Band gap: calculated and measured

GdMnO3 (Pnma)
- calculated, DFT (r2SCAN): 0.17 eV
- calculated, DFT (PBE): 0.10 eV
- calculated, DFT (PBEsol): 0.00 eV
- lab: 1.2 eV (UV-visible absorption)

CoAsS (Pca21)
- calculated, mBJ: 1.27 eV
- calculated, DFT (r2SCAN): 1.11 eV
- calculated, hybrid DFT (HSE06): 1.77 eV
- lab: 0.75 eV (cobaltite, 298 K)
- lab: 0.5 eV (cobaltite)

IrTe2 (C2/m)
- calculated, DFT (LDA): 0.00 eV
- calculated, DFT (PBEsol): 0.00 eV
- calculated, DFT (r2SCAN): 0.00 eV
- lab: 0 eV (a metal, no gap)

CaCu5-type YNi5
- calculated, DFT (PBE): 0.00 eV
- calculated, DFT (r2SCAN): 0.00 eV
- calculated, DFT (LDA): 0.00 eV
- lab: 0 eV (Haucke compound, a metal, no gap)

willemite-type Zn2GeO4
- calculated, DFT (LDA): 2.18 eV
- calculated, DFT (r2SCAN): 2.73 eV
- calculated, PBE0: 4.78 eV
- lab: 4.68 eV

Tl2SnAs2Se6 (P-3)
- calculated, HSE06 with spin-orbit coupling: 1.10 eV
- calculated, hybrid DFT (HSE06): 1.13 eV
- calculated, vdW-DF3-opt2: 0.47 eV
- lab: 1.08 eV (powder, diffuse reflectance)

LaAuAl3 (I4mm)
- calculated, r²SCAN+rVV10: 0.00 eV
- calculated, DFT (PBE): 0.00 eV
- calculated, DFT (LDA): 0.00 eV
- lab: 0 eV (a metal, no gap)

VBe12 (I4/mmm)
- calculated, DFT (PBEsol): 0.00 eV
- calculated, DFT (LDA): 0.00 eV
- calculated, DFT (PBE): 0.00 eV
- lab: 0 eV (a metal, no gap)

hexagonal LaCl3 (P63/m)
- calculated, DFT (r2SCAN): 4.43 eV
- calculated, PBE0: 6.45 eV
- calculated, DFT (LDA): 3.99 eV
- lab: 7.0 eV
- lab: 6.53 eV (optical gap, 10 K, luminescence excitation spectrum)

ThNiAsN (P4/nmm)
- calculated, r²SCAN+rVV10: 0.00 eV
- calculated, DFT (r2SCAN): 0.00 eV
- lab: 0 eV (a metal, no gap)

cubic Li3Sb
- calculated, DFT (PBEsol): 0.71 eV
- calculated, PBE0: 1.77 eV
- calculated, DFT (LDA): 0.74 eV
- lab: 1.25 eV (β)

ZnSb2O6 (P42/mnm)
- calculated, DFT (PBEsol): 0.77 eV
- calculated, DFT (PBE): 0.58 eV
- calculated, GW (G0W0 from r²SCAN): 3.24 eV
- lab: 3.38 eV (optical gap, the weak onset of a forbidden direct transition, at an unstated temperature, from a Tauc plot, on a single crystal)
- lab: 3.35 eV (powder, UV-vis diffuse reflectance)
- lab: 3.31 eV (single crystal, 295 K, UV-vis absorption edge)